ScPb2TaO6 in No. 38 | DFT-PBE | longest Pb bond length in the first coordination shell: 2.476 Å
Sc2AlN3 in R3 | DFT-PBE | total (electronic + ionic) dielectric constant: 16.7
CdSc2Te4 in No. 82, uniaxial strain ε = -1.5% along [001] | DFT-r2SCAN | unit-cell parameter a: 6.443 Å | unit-cell edge length c: 12.57 Å | mass density: 4.534 g/cm³ | average nearest-neighbor distance ⟨dNN⟩: 2.806 Å | smallest first-neighbour distance of cadmium: 2.856 Å | longest Cd bond length in the first coordination shell: 2.856 Å
Zr9V4Cr in No. 194 | DFT-PBE | heat of formation: 0.07 eV atom⁻¹
FeCoPtNi in Pmmm, +1% biaxial strain in the (001) plane | EAM (force field) | E_strained − E_unstrained: 0.816 meV/atom | average in-plane normal stress (+ tensile, − compressive): 1.061 GPa
ordered Sc0.75Al0.25N in No. 65 | PET-OMAD-S (machine-learned potential) | V/N: 10.5 Å3/atom
B2Al3AsSb4 in No. 44 | PBE+D3 | V/N: 23.8 Å3/atom
ordered In0.8Al0.2P in No. 160, under biaxial strain of -1% in the (0001) plane | PET-OMat-S (machine-learned potential) | V/N: 24.9 Å3/atom
Si3C2Ge in P3m1 | DFT-PBE (remark: doubtful) | mean density of states in a window of roughly ±0.4 eV centred on EF: 0.156 states/eV per atom
ZnSnN2 in No. 156 | PET-OMat-S (machine-learned potential) | minimum optical phonon frequency ω_min at the Γ point (imaginary modes negative): 95.11 cm-1
KYS2 in No. 166, in the unit cell of KBiS2 | MACE-MPA-0+D3(BJ) (machine-learned potential) | compression modulus: 35 GPa
Li2TeO3 in No. 9, under biaxial strain of -1% in the (100) plane | DFT (LDA) | longest O bond length in the first coordination shell: 2.152 Å | strain along the (100) plane normal: 1.093 %
ZrTe2 in No. 194 | PBE+D2 (remark: doubtful) | mean density of states in a window of roughly ±0.2 eV centred on EF: 0.312 states/eV per atom
Pb2Si3C3Sn2 in No. 160 | rev-vdW-DF2 | V/N: 18.3 Å3/atom
Hf3SnS8 in No. 121 | DFT-PBEsol | unit-cell parameter a: 6.138 Å | unit-cell edge length c: 12.81 Å | mass density: 6.265 g/cm³ | average nearest-neighbor distance ⟨dNN⟩: 2.480 Å
ZnSc2O4 in Fd-3m | SevenNet-0 (machine-learned potential) | minimum optical phonon frequency ω_min at the Γ point (imaginary modes negative): 113.2 cm-1
Ta2O5 in No. 65, +2% [010] uniaxial strain, lateral dimensions fixed | CHGNet 0.3.0 (machine-learned potential) | E_strained − E_unstrained: 5.767 meV/atom | uniaxial normal stress (compression negative): 6.389 GPa
cubic PbHfO3, at a pressure of 6 GPa | HSE06@PBE | calculated band gap: 3.52 eV [experimental value: PbHfO3 (perovskite, Pbam) at ambient pressure: band gap = 3.4 eV (optical measurement)]
wurtzite GaP in No. 186 | PET-OMAD-S+D3(BJ) (machine-learned potential) | V/N: 19.5 Å3/atom [experimental value: GaP (F-43m): volume = 20.24 Å³/atom (diffraction)]
La5In3 in P63/mcm | RPBE (remark: doubtful: it includes the strain energy of another functional's geometry) | heat of formation: -0.36 eV atom⁻¹
ordered Hg0.5Zn0.5Se in No. 156 | SevenNet-0 (machine-learned potential) | C44: 11.06 GPa | Poisson's ratio (Voigt–Reuss–Hill average): 0.369 | longitudinal acoustic velocity (polycrystalline average): 3.186 km s⁻¹ | transverse elastic wave velocity in the polycrystal: 1.453 km s⁻¹ | Debye temperature from elastic constants: 162.3 K
HfNb3Si4 in No. 6, +2.4% [100] uniaxial strain, lateral dimensions fixed | PET-OMat-S (machine-learned potential) | E_strained − E_unstrained: 9.076 meV/atom | uniaxial normal stress (compression negative): 7.293 GPa
β′-AgZn in No. 221 | DFT (LDA) | mean density of states in a window of roughly ±0.2 eV centred on EF: 0.243 states/eV per atom | average band velocity magnitude at EF: 14.66 10⁵ m/s
ordered AlSb0.25As0.75 in No. 215, under biaxial strain of +0.75% in the (001) plane | DFT-PBE | mass density: 3.723 g/cm³ | average nearest-neighbor distance ⟨dNN⟩: 2.529 Å | smallest first-neighbour distance of antimony: 2.635 Å | longest Sb bond length in the first coordination shell: 2.635 Å | strain along the (001) plane normal: -0.710 %
Fe6PtNi in No. 123, uniaxial strain ε = -1.5% along [110] | DFT-PBEsol | V/N: 11.8 Å3/atom
Mg6ZnO7 in No. 12, (100) biaxial strain, ε∥ = +1%, ε⊥ = 0 | DFT-PBEsol | conduction-band effective mass: 0.33 m₀
zinc-blende Sn0.5Ge0.5 | DFT-PBE | unit-cell parameter a: 6.206 Å | mass density: 5.318 g/cm³ | average nearest-neighbor distance ⟨dNN⟩: 2.687 Å
Pb2ZrTiO6 in P4/mmm | DFT-PBE | heat of formation: -2.34 eV atom⁻¹
LiSb3O8 in No. 14 | PET-OMat-S (machine-learned potential) | V/N: 11.8 Å3/atom [experimental value: volume = 11.20 Å³/atom (diffraction)]
Sn3SSe5 in R3, -0.75% biaxial strain in the (0001) plane | PBE+D3 | calculated direct band gap: 0.787 eV [experimental value: unstrained Sn3SSe5 (alloy, P-3m1): optical gap = 1.41 eV (300 K, piezoreflectance)]
Li2PbGeS4 in No. 113 | DFT-HSE06 | calculated band gap: 0.00 eV [experimental value: Li2PbGeS4 (I-42m): band gap = 2.41 eV]
antifluorite K2O in Fm-3m, +1.6% uniaxial strain along [111], other dimensions held | DFT-PBEsol | average nearest-neighbor distance ⟨dNN⟩: 2.754 Å | smallest first-neighbour distance of oxygen: 2.754 Å | longest O bond length in the first coordination shell: 2.791 Å